TASK gives ruthenium boride (Ru$_2$B$_3$) [P6$_3$/mmc, No. 194] a calculated electronic band gap of 0.0 eV. LC-ωPBE gives TiS$_3$ (titanium trisulfide) [P2$_1$/m, No. 11] (sheared by +1.8% between the [100] and [010] axes) a calculated electronic band gap of 5.8 eV. Experiment gives unstrained TiS3 (P21/m) a band gap of 0.9 eV (77 K, photocurrent spectroscopy). hybrid DFT (HSE06) predicts that YAlTa2O8 [I-4] has a calculated electronic band gap of 5.0 eV. HISS gives the Nb-Co-Cu compound NbCo$_6$Cu$_5$ [Cmmm, No. 65] (with the lattice vectors of NbCo$_6$Al$_5$) a calculated electronic band gap of 0.0 eV. hybrid DFT (HSE06) gives Ti3AuIn2 [P4/mmm] a calculated electronic band gap of 0.0 eV. MN15-L predicts that the Pt-In compound Pt$_3$In [I4/mmm, No. 139] (+2.4% uniaxial strain parallel to [110]) has a calculated electronic band gap of 0.0 eV. Experiment gives unstrained Pt3In (Cu3Au type, Pm-3m) a band gap of 0 eV (a metal, no gap). hybrid DFT (HSE06) gives the Mg-Zr compound Mg$_5$Zr$_3$ [I4/mmm, No. 139] a calculated electronic band gap of 0.0 eV. DSH predicts that ordered BCl$_{0.5}$Br$_{2.5}$ [Pm, No. 6] has a calculated electronic band gap of 7.3 eV. hybrid DFT (HSE06) predicts that the V-Mo compound V$_4$Mo [R$\bar{3}$m, No. 166] has a calculated electronic band gap of 0.0 eV. DFT (r2SCAN) gives the Nb-Co-Cu compound Nb$_6$Co$_5$Cu [Immm, No. 71] a calculated electronic band gap of 0.0 eV. hybrid DFT (HSE06) predicts that yttrium iridium hydride (YIrH$_6$) [R$\bar{3}$m, No. 166] has a calculated electronic band gap of 2.8 eV. MN12-L gives Na$_2$O (disodium oxide) [P6$_3$mc, No. 186] a calculated electronic band gap of 2.3 eV. LAK predicts that Mn5Si3-type pentatitanium trisilicide has a calculated electronic band gap of 0.0 eV. When it is measured, the band gap is 0 eV (metallic, no gap). PBEsol+D3 gives C$_6$H$_{18}$Cl$_4$P$_2$Si [P2$_1$/c, No. 14] (under an applied pressure of 1 GPa) a calculated electronic band gap of 4.2 eV. hybrid DFT (HSE06) gives the Hf-Zr-Ni-Au compound HfZrNi$_2$Au [Cmmm, No. 65] (biaxial ε$_∥$ = +2%, (001) plane) a calculated electronic band gap of 0.0 eV. DFT (PBEsol) predicts that TaMo3 [Immm] (+2% uniaxial strain along [001]) has a calculated electronic band gap of 0.0 eV.